First-principles data

shandite-type Ni3Sn2S2 (space group R-3m, no. 166), P_{S}, doped with 12.5% phosphorus; DFT (PBE) (remark: doubtful); DOS within ~0.4 eV of EF 0.532 states/eV per atom
NbRu2Al intermetallic (space group P4/mmm, no. 123); DFT-LDA; DOS within ~0.4 eV of EF 0.323 states/eV per atom
CoNi2Al3 (space group P-3m1), Au substituting for Ni, 25% Au; DFT (r2SCAN); DOS within ~0.4 eV of EF 0.536 states/eV per atom
MgHfB4 (magnesium hafnium boride) (space group Pmmm, no. 47); r2SCAN+rVV10; DOS within ~0.4 eV of EF 0.202 states/eV per atom
Z phase (NbCrN); DFT (r2SCAN); DOS within ~0.4 eV of EF 0.363 states/eV per atom
yavapaiite-type BaMoP2O8; PW91; DOS within ~0.4 eV of EF 0.234 states/eV per atom; spin polarization near EF 99.87 %; maximum local spin moment 1.638 Bohr magnetons; vs observed: ordered moment = 1.42 μB (monoclinic yavapaiite-type, for Mo, 1.5 K, neutron powder diffraction)
TaMoS2Se2 (space group P3m1, no. 156), Sc_{Ta}, substitution level 1/4; PBE+D3(BJ); DOS within ~0.4 eV of EF 0.270 states/eV per atom
HfNi2Si2 (hafnium nickel silicide) (space group I4/mmm, no. 139); DFT-LDA; DOS within ~0.4 eV of EF 0.525 states/eV per atom
Ru2Ni3Si10 (space group Immm); SCAN; DOS within ~0.4 eV of EF 0.270 states/eV per atom
Nb2CP MAX phase, Va_{Nb}[0], cell size N_atoms = 32; DFT (r2SCAN); DOS within ~0.4 eV of EF 0.266 states/eV per atom
PdNi intermetallic (space group R-3m, no. 166), In_{Pd}, doped with 25% indium; DFT (PBE); DOS within ~0.4 eV of EF 1.258 states/eV per atom; spin polarization near EF -47.11 %; maximum local spin moment 0.626 Bohr magnetons
Fe2CoPd intermetallic (space group P4/mmm, no. 123); DFT (PBE); DOS within ~0.4 eV of EF 0.812 states/eV per atom; spin polarization near EF -60.24 %; maximum local spin moment 2.887 Bohr magnetons
TaNbW2S8, sheet; GFN1-xTB (tight binding); DOS within ~0.4 eV of EF 0.525 states/eV per atom
TiTaO4 (titanium tantalum oxide) (space group I4_1md, no. 109); DFT (PBE); DOS within ~0.4 eV of EF 0.450 states/eV per atom; spin polarization near EF 64.16 %; maximum local spin moment 0.534 Bohr magnetons
W4NbMoC6 (space group Cm); DFT (PBEsol); DOS within ~0.4 eV of EF 0.285 states/eV per atom; energy relative to the composition-weighted average of W2MoC3 and W2NbC3 in their Cm forms -1.147 meV atom⁻¹
Y2Ti2GeSi (space group P4mm, no. 99), Ti_{Y}[0] (next to 1 Ge, 4 Si and 4 Ti), cell size N_atoms = 24; DFT-LDA; DOS within ~0.4 eV of EF 1.016 states/eV per atom
SnGe2 (tin germanide) (space group P3m1, no. 156), Va_{Ge}[0] (next to 1 Ge and 3 Sn), cell size N_atoms = 24; DFT (PBE); DOS within ~0.4 eV of EF 0.260 states/eV per atom
CsOs2O6 (cesium osmium oxide) (space group I4_1/amd, no. 141), Va_{O}[0], cell size N_atoms = 36; DFT (PBE) (remark: doubtful: the average over energy may be far from the value at the Fermi level itself, and can even change the other way); DOS within ~0.4 eV of EF 0.543 states/eV per atom
Al4Hf3C6 (aluminum hafnium carbide) (space group R-3m, no. 166), O_{i}[0], cell size N_atoms = 52; DFT (PBEsol); DOS within ~0.4 eV of EF 0.140 states/eV per atom
Be4PdZn intermetallic (space group F-43m, no. 216), In_{Zn}, substitution level 1/4; vdW-DF-C09; DOS within ~0.4 eV of EF 0.157 states/eV per atom
RuCuAl12 intermetallic (space group Amm2, no. 38), Cd_{Al} (next to 9 Al and 2 Ru), substitution level 1/48; DFT (PBE); DOS within ~0.4 eV of EF 0.400 states/eV per atom
Ti3IrSi4 (titanium iridium silicide) (space group Pm, no. 6); vdW-DF (remark: doubtful: the average over energy may be far from the value at the Fermi level itself, and can even change the other way); DOS within ~0.4 eV of EF 0.556 states/eV per atom
InMnO3 (indium manganese oxide) (space group P6_3/mmc, no. 194), Sn_{Mn}, doped with 25% tin; DFT (r2SCAN) (remark: not the ground state; doubtful); DOS within ~0.4 eV of EF 0.105 states/eV per atom; spin polarization near EF 73.26 %
WMoN2 (tungsten molybdenum nitride) (space group P3m1, no. 156); DFT (r2SCAN); DOS within ~0.4 eV of EF 0.342 states/eV per atom
Janus PtSSe (space group P3m1, no. 156), Va_{S}[0], cell size N_atoms = 27; DFT (r2SCAN) (remark: doubtful); DOS within ~0.4 eV of EF 0.252 states/eV per atom
Ta2ZnSe5 (tantalum zinc selenide), nanosheet; DFT (PBEsol); DOS within ~0.4 eV of EF 0.524 states/eV per atom
Co2Pt3CuAl6 (space group Pmm2); DFT (PBE); DOS within ~0.4 eV of EF 0.359 states/eV per atom
Ir; DFT (PBE); DOS within ~0.4 eV of EF 0.999 states/eV per atom
TiWAl6 intermetallic (space group C2/m, no. 12); SCAN; DOS within ~0.4 eV of EF 0.255 states/eV per atom
CuSb2AlTe5 (space group P3m1, no. 156), Va_{Sb}[0] (site 1 of 2), cell size N_atoms = 36; DFT-LDA (remark: doubtful: the average over energy may be far from the value at the Fermi level itself, and can even change the other way); DOS within ~0.4 eV of EF 0.376 states/eV per atom
NbMoSe4 (space group P-6m2), neutral Mo-on-Nb antisite, 24-atom cell; DFT (PBE) (remark: doubtful); DOS within ~0.4 eV of EF 0.320 states/eV per atom
In2NbVO6 (indium niobium vanadium oxide) (space group R-3, no. 148); DFT (PBEsol); DOS within ~0.4 eV of EF 0.459 states/eV per atom; spin polarization near EF 24.46 %; maximum local spin moment 1.422 Bohr magnetons